With r²SCAN, we obtain for Pb4CdSSe4 (space group #119) (on the lattice of CdHg4SSe4) a min. optical phonon freq. at Γ (imag. as negative) of -95.38 1/cm.

With r²SCAN, we obtain for Ag3Zn2Sr (space group #191) a mean density of states in a window of roughly ±0.2 eV centred on E_F of 0.266 states/eV per atom, an intraband plasma frequency ω_p (isotropic average) of 6.299 eV, an intraband plasma energy for polarisation parallel to the basal plane of 5.338 eV, a c-axis Drude plasma frequency of 7.878 eV, a ⟨ρλ⟩ (orientational average) of 13.09 10⁻¹⁶ Ω m² and a basal-plane ρλ of 16.68 10⁻¹⁶ Ω m².

With HSE06, we obtain for ZnSe (space group #180) a volume per atom of 20.9 Å³ per atom. When ZnSe (F-43m) is measured, the volume is 22.55 Å³/atom (diffraction).

Calculations on CuIr4Ta3 (space group #47) with r²SCAN yield a mean density of states in a window of roughly ±0.2 eV centred on E_F of 0.746 states/eV per atom.